At the SevenNet-l3i5 (machine-learned potential) level, Sr2SnO2Se2 (space group C2/m) shows a volume of 22.3 Å^3/atom. At the r2SCAN level, Mg5S3Se2 (space group Cm) (under biaxial strain of -2.4% in the (001) plane) shows a cell length a of 13.23 angstrom, a b of 3.986 angstrom, a lattice parameter c of 10.06 angstrom, a crystallographic density Dx of 2.648 g/cc, a mean NN distance of 2.458 angstrom and a minimum distance from Mg to its nearest neighbors of 2.429 angstrom. According to optB88-vdW, WFe2Ni (space group P4/mmm) has a volume of 11.9 Å^3/atom. At the PBEsol level, Pt2P3N (space group P2_1) shows a polycrystalline transverse sound velocity of 3.304 km/s and a ΘD (elastic) of 454.9 K. According to PBEsol, Mo3SiGe5 (space group C2) has a polycrystalline transverse sound velocity of 3.750 km/s and a ΘD (elastic) of 506.6 K. According to HSE06, ZrTi2O6 (space group Cm) (at a pressure of 5 GPa) has a volume of 11.2 Å^3/atom. According to r2SCAN, YAlO2S (space group P4mm) (same cell size and shape as BiAlO2S) (remark: without LO-TO splitting) has a top zone-centre optical mode of 578 cm-1. At the PBEsol level, alpha-cristobalite GaPO4 shows a volume of 14.3 Å^3/atom. When it is measured, the volume is 13.89 Å³/atom (diffraction).